Simulation summary

Re2Cr (space group P-3m1), -2.4% biaxial strain in the (10-10) plane by PET-MAD-S 1.6 (machine-learned potential) -> energy relative to the unstrained cell 25.93 meV/atom, mean in-plane stress, positive in tension -12.57 GPa
zinc tungstate (space group P2/c) by PET-OMat-S+D3(BJ) (machine-learned potential) -> volume 11 Å³ per atom [measured: volume = 11.03 Å³/atom (diffraction)]
TiCrCo₄ (space group F-43m), -0.75% equibiaxial strain in (001) by PW91 -> net magnetic moment 1.3 μB per atom
SnGe3Si2N8 (space group Pm), -1% uniaxial strain along [100] by DFT-PBEsol -> mean electron effective mass 0.32 electron masses
Li₉Si₄ (space group P6₃/mmc), at the lattice parameters of Li₉Ge₄ by DFT-PBE -> computed band gap 0.0 eV
Sc3In2N5 (space group I4/mmm), +1% biaxial strain in the (001) plane by DFT-PBE -> energy relative to the unstrained cell 2.389 meV/atom, mean in-plane stress, positive in tension 3.095 GPa
AsSbSTe2, sheet by MACE-MPA-0 (machine-learned potential) (remark: without LO-TO splitting) -> highest zone-center phonon frequency 220 cm⁻¹
TaRu2Ag (space group Fm-3m), at 10 GPa by DFT-PBE -> density of states within about 0.2 eV of the Fermi level 1.309 states/eV per atom, mean Fermi velocity 3.008 10⁵ m/s